DFT results

Task: estimate the DFT (LDA) result for Cs2FeF6 (P-3m1) (spins alternating (10-11) planes).
Answer: maximum local spin moment 3.211 μB

Task: estimate the PBEsol+U result for H8Mn3O12P2 (P21/c) (remark: not the ground state).
Answer: maximum local spin moment 4.667 μB

Experiment gives unstrained Gd2O2S (P-3m1) an ordered moment of 6.78 μB (powder, for Gd, 1.8 K, magnetisation plateau above 12 T).
Task: estimate the DFT-r2SCAN result for hexagonal Gd2O2S (P-3m1) (+2.25% biaxial strain in the (11-20) plane, other dimensions held).
Answer: maximum local spin moment 6.756 μB

Q: What does DFT-HSE06 give for Al2CuO4 spinel (-1% uniaxial strain along [001])?
A: The maximum local spin moment is 0.817 μB.

When CuO6Sr2W (I4/m) is measured, the ordered moment is 0.57 μB (for Cu, 3 K, high-flux neutron powder diffraction).
Q: What does DFT-r2SCAN give for CuO6Sr2W (C2/m)?
A: The maximum local spin moment is 0.694 μB.

Q: What does DFT-PBEsol give for CoMnSn2 (P6/mmm) (spins up-up-down)?
A: The maximum local spin moment is 2.126 μB, the density of electronic states g(E) within roughly 0.4 eV on either side of the Fermi level is 0.941 states/eV per atom and the spin polarization near E_F is -5.23 %.

Task: estimate the vdW-DF-cx result for CoF6Sn (I4/m) (spins alternating (101) planes).
Answer: maximum local spin moment 2.643 μB

Task: estimate the DFT-HSE06 result for MnBi2O6 (P-31m).
Answer: maximum local spin moment 3.239 μB

Q: What does DFT-HSE06 give for FeI4Li (P2/m)?
A: The maximum local spin moment is 3.900 μB.

Q: What does vdW-DF-cx give for La2MnO6Zn (R-3)?
A: The maximum local spin moment is 2.566 μB.

Q: What does DFT-r2SCAN give for Cr2MnSe6Si (R3) (+1% biaxial strain in the (0001) plane)?
A: The maximum local spin moment is 4.417 μB, the strain energy is 1.837 meV/atom and the average in-plane stress (tensile positive) is 1.404 GPa.

Task: estimate the PBEsol0 result for RuAgF6 (R-3) (-2.4% uniaxial strain along [0001]).
Answer: maximum local spin moment 2.253 μB

Q: What does DFT-HSE06 give for VMo2Se2Te4 (P3m1) (on the lattice of HfMo2Se2Te4)?
A: The maximum local spin moment is 1.645 μB.

Task: estimate the r2SCAN-L result for Ag5Pt2Rh (P3m1) (remark: doubtful).
Answer: maximum local spin moment 0.266 μB

Q: What does DFT-PBEsol give for Al3CrHg2O8 (R-3m)?
A: The maximum local spin moment is 2.830 μB.

Task: estimate the DFT-PBEsol result for ClCs2CuI5Mn (Fmm2) (spins up-up-down).
Answer: maximum local spin moment 3.555 μB and E − E(FM start) 2.972 meV per Mn atom

Task: estimate the rMGGAC result for KO8S2V (C2/m).
Answer: maximum local spin moment 1.874 μB

Q: What does DFT-HSE06 give for Pt2S6V (C2/m)?
A: The maximum local spin moment is 1.106 μB.

Q: What does LDA+U give for BaFeO6Se (C2) (spins 90° spiral)?
A: The maximum local spin moment is 3.271 μB.

Q: What does PBEsol+SOC give for Sc4MoIr3 (I4/mmm) (remark: doubtful)?
A: The maximum local spin moment is 0.440 μB.

Q: What does DFT-HSE06 give for BaCo3O6Sr2 (C2)?
A: The maximum local spin moment is 2.554 μB.

Task: estimate the PBE0 result for Hf2MoO8Zr (P-42m).
Answer: maximum local spin moment 1.737 μB

Task: estimate the MS-B86bl result for CrCs2F6K (Fm-3m).
Answer: maximum local spin moment 2.866 μB

Q: What does DFT-HSE06 give for tetragonal rutile O2V (+3% uniaxial strain along [110])?
A: The maximum local spin moment is 1.048 μB.